DFT results

When Ge7Se12Cl4 (P-4, tetragonal) is calculated with HSE06+D3, the formation energy is -0.5 eV per atom.

We ran r2SCAN+rVV10 on CaY2HfTe6 (P-31m, trigonal) and found that its formation energy is -1.5 eV per atom.

We ran DFT-r2SCAN on Ca2Pt (Pnma, orthorhombic) and found that its formation energy is -0.8 eV per atom.

We ran rev-vdW-DF2 on Si2Te3 (silicon sesquitelluride) (P-31m, trigonal) and found that its formation energy is 0.0 eV per atom. Measurements on Si2Te3 (P-31c) find a formation enthalpy of -18.3 kcal/mol (mass spectrometry of vapour).

When Zr8N7 (C2/m) is calculated with DFT-r2SCAN, the formation energy is -1.8 eV per atom.

We ran DFT-r2SCAN on Zr3ON3 (I-43m, cubic) and found that its formation energy is -2.2 eV per atom.

When Ba2Ti3O8 (Pmmn, orthorhombic) is calculated with DFT-r2SCAN, the formation energy is -3.4 eV per atom.

We ran DFT-r2SCAN on ScSF (P42/mmc, tetragonal) and found that its formation energy is -3.1 eV per atom.

We ran DFT-r2SCAN on Rh5Cu (P4/mmm, tetragonal) and found that its formation energy is 0.0 eV per atom.

When Hf6O11F2 (P-1, triclinic) is calculated with DFT-r2SCAN, the formation energy is -3.8 eV per atom.

We ran DFT-r2SCAN on CaY7SbSi3O20 (P1) and found that its formation energy is -3.4 eV per atom.

We ran r2SCAN+rVV10 on CsLa2AgSe4 (C2/m, monoclinic) and found that its formation energy is -1.8 eV per atom.

We ran DFT-r2SCAN on FeRu2Al3 (Cmmm, orthorhombic) (no spin) and found that its formation energy is -0.5 eV per atom.

When Bi2O2Se (bismuth oxyselenide) (I4/mmm, tetragonal) is calculated with r2SCAN+D4, the formation energy is -1.1 eV per atom. Experimentally, it has a formation enthalpy of -438 kJ/mol, or -0.907 eV per atom (give or take 0.035, at 298 K, from decomposition pressures).

We ran DFT-r2SCAN on half-Heusler zirconium nickel stannide and found that its formation energy is -0.8 eV per atom.

We ran B3LYP on Rh15(B6AsO18)(BO3)10 (R-3, rhombohedral) and found that its formation energy is -1.8 eV per atom.

When SrIn2Se2S2 (Cccm) is calculated with HSEsol, the formation energy is -1.2 eV per atom.

When Tm4Si2O7S3 (I41/amd) is calculated with DFT-r2SCAN, the formation energy is -3.2 eV per atom.

When Lu7Pt16Cu8Be (I4/mmm) is calculated with DFT-r2SCAN, the formation energy is -0.9 eV per atom.

We ran r2SCAN+U on perovskite scandium chromite and found that its formation energy is -3.1 eV per atom.

We ran r2SCAN+rVV10 on Si2Se3S (I212121, orthorhombic) and found that its formation energy is -0.5 eV per atom.

When NaLa4Rh6Ga6 (Im-3m, cubic) is calculated with DFT-r2SCAN, the formation energy is -0.8 eV per atom.

When KBa23Bi15O60(SO4) (R3m) is calculated with DFT-r2SCAN, the formation energy is -1.9 eV per atom.

We ran DFT-r2SCAN on HfTaN3 (Pnma, orthorhombic) and found that its formation energy is -1.5 eV per atom.

When Mn2CoAlC (P4/mmm, tetragonal) is calculated with DFT-r2SCAN, the formation energy is -0.1 eV per atom.

When Hf7B10N2 (P-6m2, hexagonal) is calculated with DFT-PBEsol, the formation energy is -1.2 eV per atom.

When TiRh2Cu (P42/mmc) is calculated with DFT-r2SCAN, the formation energy is -0.6 eV per atom.

We ran DFT-r2SCAN on Ca7Ta8O27 (R3m, rhombohedral) and found that its formation energy is -3.2 eV per atom.

We ran DFT-r2SCAN on LaIn5(BO3)6 (P-3, trigonal) and found that its formation energy is -2.5 eV per atom.

We ran DFT-PBEsol on Lu2Co2Ga (Immm, orthorhombic) and found that its formation energy is -0.5 eV per atom.

When Hf3Ti9Sn3C8As3 (Pm) is calculated with DFT-r2SCAN, the formation energy is -0.8 eV per atom.

When TaMoS4 (Pbcm, orthorhombic) is calculated with DFT-r2SCAN, the formation energy is -1.1 eV per atom.